{"formula": "rhombohedral AlInO3", "sg": "R3m", "case": "+1.5% [11-20] uniaxial strain", "xc": "HSE06+BSE", "refractive index at 589 nm with excitons": 1.982}
{"formula": "monoclinic Cs4HCl2Br", "sg": "P2/m", "xc": "DFT (r2SCAN)", "remark": "doubtful", "mean electron mass [electron masses]": 0.68}
{"formula": "rhombohedral GaIrMgSr", "sg": "R3m", "xc": "rVV10", "energy of formation [eV per atom]": -0.39}
{"formula": "Ag4Cl3Br", "sg": "I-42m", "xc": "MACE-MPA-0 (machine-learned potential)", "volume [Å³ per atom]": 29.0}
{"formula": "body-centered cubic tantalum", "xc": "DFT (LDA)", "volume [Å³ per atom]": 17.2, "measured": "volume 18.01 Å³/atom (diffraction)"}
{"formula": "hexagonal Ga2Pt4HfY", "sg": "P-6m2", "xc": "hybrid DFT (HSE06)", "density of states within about 0.2 eV of the Fermi level [states/eV per atom]": 0.402}
{"formula": "rhombohedral BSiAsN4", "sg": "R3", "xc": "DFT (PBEsol)", "remark": "without LO-TO splitting", "top optical phonon [cm⁻¹]": 1268}
{"formula": "half-Heusler TiPtSn", "sg": "F-43m", "xc": "hybrid DFT (HSE06)", "calculated band gap [eV]": 1.32}